crystal	space group	case	method	remark	result	measured
alpha-TiPt	-	-	r²SCAN	-	density of states within about 0.2 eV of the Fermi level 0.837 states/eV per atom; mean Fermi velocity 3.803 10⁵ m/s	-
tetragonal MoGeSi	I4mm	tantalum on the molybdenum site (Ta_Mo), 1 out of 9	GGA-PBEsol	-	substitution energy 0.22 eV	-
cubic titanium platinum silicide (TiPtSi)	F-43m	-	GGA-PBE	-	hole mass (harmonic mean over directions) 0.762 m_e; highest zone-centre vibration of the computed cell 355.2 cm⁻¹	-
monoclinic indium gallium aluminum nitride (In3Ga2AlN6)	Cm	-	GFN1-xTB (tight binding)	-	bulk modulus 87 GPa	-
trigonal silver indium iodide (AgInI4)	P-3m1	sulfur on the iodine site (S_I) (site 3 of 4), 1 out of 24	DFT-LDA	doubtful: it includes the strain energy of another functional's geometry	substitution energy 0.38 eV	-
cubic Cd4Se3S	P-43m	-	GGA-PBE	-	bulk modulus 49 GPa	-
tetragonal Sr2CuO2Br2	I4/mmm	-	PET-OMat-S (machine-learned potential)	-	volume 21.4 Å³/atom	volume 19.50 Å³/atom (diffraction)
vaesite (nickel disulfide)	-	(110) surface plane, slab thickness = 5.9 Å	GGA-PBEsol	-	calculated band gap 0.00 eV	bulk NiS2 (cubic pyrite, Pa-3): band gap 0.3 eV (300 K, optical studies)
trigonal gallium aluminum phosphide (Ga5AlP6)	P3m1	neutral phosphorus vacancy (V_P) (site 5 of 6), periodic cell with 36 atoms	GGA-PBEsol	doubtful: the moment doesn't fit the electron count, so bands are partly filled on this k-mesh	net spin moment of the cell 0.875 μB; largest spin moment on one atom 0.052 μB	-
rhombohedral TiW4 intermetallic	R-3m	(0001) surface plane, slab thickness = 9.2 Å	PET-OMat-S (machine-learned potential)	-	surface energy 3.32 J/m2	-
monoclinic tungsten molybdenum oxide (WMoO6)	Pm	isolated sheet, layer number N = 1	GGA-PBE	doubtful	ionization potential 8.67 eV	-
LiNH2O3	P21/c	sheet, 1 layer	PBEsol+D3(BJ)	-	ionization potential 6.20 eV	-
trigonal InGaSbAs	P3m1	selenium on the antimony site (Se_Sb), with 25% selenium	DFT-LDA	-	density of states within about 0.4 eV of the Fermi level 0.203 states/eV per atom	-
orthorhombic HfGeSi2O8	Pmm2	neutral oxygen vacancy (V_O) (site 4 of 8), vs. pure elements, 24 atoms/cell	GGA-PBEsol	-	formation energy 4.85 eV	-
InBr3	C2/m	sheet, 2 layers	PET-OMat-S+D3(BJ) (machine-learned potential)	-	cleavage energy 0.19 J/m2	-
stishovite (silica)	P4_2/mnm	neutral silicon vacancy (V_Si), 24-atom simulation cell, -3.6% equibiaxial strain parallel to (001)	GGA-PBE	doubtful: the moment doesn't fit the electron count, so bands are partly filled on this k-mesh	calculated widest gap near the Fermi level 5.653 eV; calculated gap between filled and empty levels 0.000 eV	undoped SiO2 (P42/mnm): optical gap 8.75 eV (single crystal, 290 K, optical absorption threshold)
hexagonal MoSeTe	P-6m2	arsenic on the selenium site (As_Se), 1 out of 8	PBE+D3(BJ)	-	lattice constant a 3.392 Å; lattice constant c 12.88 Å; mean distance from the doped site to its 3 nearest neighbours 2.562 Å; change in volume per atom -1.549 %	-
monoclinic Ga8P7Sb	Cm	-	GGA-PBE	-	mean distance from Ga to its 4 nearest neighbours 2.424 Å	-
fluorite-type PtGa2	Fm-3m	zinc on the gallium site (Zn_Ga), 1 out of 16	GGA-PBEsol	-	lattice constant a 5.926 Å; mean distance from the doped site to its 4 nearest neighbours 2.593 Å; change in volume per atom -0.220 %	-
Sc2SeTe2	-	neutral tellurium on the selenium site (Te_Se) in a sheet, periodic cell with 35 atoms	GGA-PBE	-	electron affinity 4.89 eV	-
1T-hafnium diselenide	P-3m1	isolated sheet, layer number N = 1	PBE+D3(BJ)	doubtful	hole mass (harmonic mean over directions) 0.175 m_e	-
monoclinic ScBi2SbTe6	Cm	isolated sheet, layer number N = 1	WC	doubtful	electron affinity 3.77 eV	-
trigonal GST-147	-	neutral germanium on the tellurium site (Ge_Te) (site 4 of 4), periodic cell with 36 atoms	rev-vdW-DF2	-	mean outward shift of the defect site's first shell of neighbours -0.201 Å; largest shift of a host atom 0.201 Å	-
hexagonal tin germanide (SnGe)	P6_3mc	(10-10) surface plane, slab thickness 11.2 Å, H-passivated	PBE+D3	-	ionization potential 4.11 eV	-
orthorhombic MgZnSiO4	Imma	lithium on the zinc site (Li_Zn), 1 out of 4	GGA-PBEsol	doubtful	net spin moment of the cell 0.323 μB; largest spin moment on one atom 0.040 μB	-
rhombohedral carbon (C)	R-3	(10-11) surface plane, slab thickness 4.0 Å, H-passivated	GGA-PBEsol	-	calculated smallest direct gap 4.305 eV	bulk C (diamond, Fd-3m): smallest direct gap 7.3 eV (298 K)
Ta5NbO15	P1	-	r²SCAN+D3(BJ)-ATM	-	electron effective mass 2.75 m_e	-
rock-salt magnesium oxide	-	-	PBE+D3(BJ)	-	formation energy -2.87 eV/atom	formation enthalpy -601.6 kJ/mol, or -3.118 eV/atom
β-Ge3N4	P63/m	-	r²SCAN	-	calculated smallest direct gap 2.667 eV	-
InCu2Sb	P-6m2	(11-20) surface, 8.4 Å film	AM05	-	surface energy 1.04 J/m2	-
tetragonal yttrium tetraboride (YB4)	P4/mbm	carbon on the boron site (C_B) (site 2 of 3), 1 out of 32	DFT-LDA	-	lattice constant a 7.013 Å; lattice constant c 3.927 Å; mean distance from the doped site to its 5 nearest neighbours 1.657 Å; change in volume per atom -0.845 %	-
monoclinic potassium silver gold arsenide (K4AgAuAs2)	C2/m	-	GGA-PBEsol	-	formation energy -0.43 eV/atom	-